compound, symmetry, system, method, remark, result, measured
CdAu2Al, Cm, -, r2SCAN+SOC, -, DOS within ~0.2 eV of EF 0.238 states/eV per atom; mean magnitude of the group velocity on the Fermi surface 10.62 10⁵ m/s, -
W8Hg, I4/mmm, +1.2% uniaxial strain along [001], GGA-PBEsol, -, calculated band gap Eg 0.0 eV, -
ordered CsNa0.5Li0.5Se, P-4m2, -, HSE06, -, calculated band gap Eg 3.2 eV, -
HfZrPdZn, P4mm, -, GGA-PBEsol, -, mean atomic volume 18 Å³ per atom, -
Sc3InN4, I4/mmm, -, r²SCAN, without LO-TO splitting, highest-frequency Γ mode without LO–TO splitting 531 cm⁻¹, -
TiMnCoGe, F-43m, -, PET-OMat-S (machine-learned potential), -, lowest optical phonon frequency at Γ (imaginary shown as negative) 227.4 cm⁻¹, -
N, P63/mmc, at 1.5 GPa, HSE06+D3, without LO-TO splitting, highest-frequency Γ mode without LO–TO splitting 2564 cm⁻¹, N2 (Pa-3) at ambient pressure: highest zone-centre phonon = 2328 cm⁻¹ (Raman)
Zn3CdO2S2, C2, +2% biaxial strain in the (001) plane, evGW@r2SCAN, -, calculated direct band gap 2.502 eV, -
In2Al2NSb3, Amm2, -, HSE06, -, calculated direct band gap 0.774 eV, -
ordered Cd0.5Hg0.5Te, Pmn21, at 1 GPa, PET-OMat-S (machine-learned potential), -, lowest optical phonon frequency at Γ (imaginary shown as negative) 19.96 cm⁻¹, -
La3AuS6, P-1, "-3.6% biaxial strain in the (001) plane, other dimensions held", PET-OMat-S (machine-learned potential), -, energy relative to the unstrained structure 33.55 meV per atom; mean biaxial stress (tension positive) -6.188 GPa, -
Nb2WTiSi4, Pmm2, -, MACE-MPA-0 (machine-learned potential), doubtful: it relaxed to a cell whose proportions differ from the given one's by over 8%, Voigt–Reuss–Hill shear modulus 50.80 GPa; Young's modulus (Voigt–Reuss–Hill average) 135.1 GPa; ν_VRH 0.330; longitudinal sound speed in the polycrystalline material 5.299 km s⁻¹; polycrystalline shear wave velocity 2.671 km s⁻¹; Debye characteristic temperature from elastic data 358.0 K, -